Simulation summary

Formula & Space group & Case & Method & Cell volume per atom [A^3/atom] & lab value \\
\hline
NaLaSn$_2$O$_6$ & P4/mmm, No. 123 & at 12 GPa & MACE-MPA-0 (machine-learned potential) & 12.7 & - \\
tiemannite (mercury selenide) & - & - & PBE & 31.0 & volume 28.15 Å³/atom (diffraction) \\